Calculated properties

Crystal & Space group & Method & Cell volume per atom [Å³/atom] & measured \\
\hline
Rh5Si3 & Pbam & rev-vdW-DF2 & 13.4 & - \\
Nb7P4 & C2/m & rev-vdW-DF2 & 15.7 & volume 15.65 Å³/atom (diffraction) \\
MoCl2 & Cmce & rev-vdW-DF2 & 24.9 & volume 24.79 Å³/atom (diffraction) \\
ZrF$_{4}$ & P2$_{1}$/c & rev-vdW-DF2 & 12.1 & ZrF4 (P42/m): volume 12.04 Å³/atom (293 K, diffraction) \\
Ti4P3 & I-43d & rev-vdW-DF2 & 14.5 & volume 14.65 Å³/atom (diffraction) \\
Ag & Fm-3m & DFT-r2SCAN & 17.3 & volume 16.87 Å³/atom (diffraction) \\